PBEsol run on ordered Cd0.25Zn0.75Se [#215], using the CdZn3S4 cell parameters finished: mean electronic relative permittivity = 7.342, long-wavelength refractive index (mean over directions) = 2.710, birefringence (extraordinary less ordinary index) = 0.000
r2SCAN run on rock salt rubidium iodide [#225] finished: mean electronic relative permittivity = 2.641, long-wavelength refractive index (mean over directions) = 1.625, birefringence (extraordinary less ordinary index) = 0.000; vs measured: electronic permittivity = 2.6, refractive index = 1.6474 (cubic, at 589 nm, 298 K)
LDA run on InGaAl2N4 [P3m1] (remark: doubtful) finished: mean electronic relative permittivity = 5.788, long-wavelength refractive index (mean over directions) = 2.406
PBE run on ordered Mg0.5Cd0.5Se [#156] (remark: doubtful) finished: mean electronic relative permittivity = 5.834
PBE run on thenardite (sodium sulfate) finished: mean electronic relative permittivity = 2.258, long-wavelength refractive index (mean over directions) = 1.503; vs measured: refractive index = 1.484 (orthorhombic)
PBE run on sphalerite (zinc sulfide) finished: mean electronic relative permittivity = 5.923, long-wavelength refractive index (mean over directions) = 2.434, birefringence (extraordinary less ordinary index) = 0.000; vs measured: electronic permittivity = 5.2 (sphalerite), refractive index = 2.37 (sphalerite, at 589 nm); ZnS (wurtzite, P63mc): size of the birefringence = 0.004 (single crystal, at 1400 nm)
PBE run on alpha-cristobalite SiO2 [P41212], -1.5% uniaxial strain along [001] finished: mean electronic relative permittivity = 2.241; vs measured: unstrained SiO2 (P41212): electronic permittivity = 2.2 (along c)
PBE run on titanium orthosilicate (TiSiO4) [#109] finished: mean electronic relative permittivity = 5.892, long-wavelength refractive index (mean over directions) = 2.427